Computed values

According to mBEEF, trigonal platinum trifluoride [P321, trigonal] has an average volume per atom of 16.1 Å^3/atom.
At the rVV10 level, monoclinic C₆H₈N₂S₂ [P2₁/c, monoclinic] (at 4.5 GPa) shows an average volume per atom of 8.7 Å^3/atom.
According to PBEsol, cubic nickel [Im3̄m, cubic] has an average volume per atom of 10.5 Å^3/atom. Measurements on Ni (Fm-3m) find a volume of 10.94 Å³/atom (diffraction).
According to MACE-MPA-0 (machine-learned potential), Lu3ScGe4 [Cm] (+1% biaxial strain in the (010) plane) has an average volume per atom of 21.3 Å^3/atom.
According to PBEsol, hexagonal Mn2 Pb1 [P6̄2m, hexagonal] has an average volume per atom of 17.1 Å^3/atom.
According to r2SCAN, NiIn5 [I4/mcm] has an average volume per atom of 22.2 Å^3/atom.
At the MACE-MPA-0 (machine-learned potential) level, orthorhombic C3 Pb3 Si2 [Fmm2, orthorhombic] (remark: doubtful: it relaxed to a cell whose proportions differ from the given one's by over 8%) shows an average volume per atom of 20.5 Å^3/atom.
According to SOGGA, rhombohedral Al2 As5 In6 Sb3 [R3m, rhombohedral] (at 1 GPa) has an average volume per atom of 28.4 Å^3/atom.
At the r2SCAN level, ε1-copper germanide (+1% uniaxial strain along [100]) shows an average volume per atom of 12.4 Å^3/atom.
At the r2SCAN+rVV10 level, C14H14N4O4 [P-1] (-1.5% biaxial strain in the (001) plane) shows an average volume per atom of 8.9 Å^3/atom. When unstrained C14H14N4O4 (P-1) is measured, the volume is 9.93 Å³/atom (298 K, diffraction).
According to MACE-MPA-0 (machine-learned potential), hexagonal Ca1 Ga2 [P6/mmm, hexagonal] (remark: doubtful: it relaxed to a cell whose proportions differ from the given one's by over 8%) has an average volume per atom of 23.3 Å^3/atom.
At the PET-OMat-S (machine-learned potential) level, orthorhombic Hf1 In1 Zr6 [Cmmm, orthorhombic] (Cmmm order) shows an average volume per atom of 22.9 Å^3/atom.
According to r2SCAN, orthorhombic Au3 In1 Sb2 [Cmcm, orthorhombic] (-1% uniaxial strain along [100]) has an average volume per atom of 23.3 Å^3/atom.
According to PBEsol, tetragonal Hf1 Sn4 Ti5 [P4/m, tetragonal] (+1.5% biaxial strain in the (001) plane) has an average volume per atom of 19.6 Å^3/atom.
According to r2SCAN, hexagonal In1 N2 S1 Ti4 [P6̄m2, hexagonal] (-2.4% biaxial strain in the (11-20) plane) has an average volume per atom of 12.8 Å^3/atom.
At the SCAN+rVV10 level, trigonal Ga1 In5 P3 Sb3 [P3m1, trigonal] shows an average volume per atom of 28.8 Å^3/atom.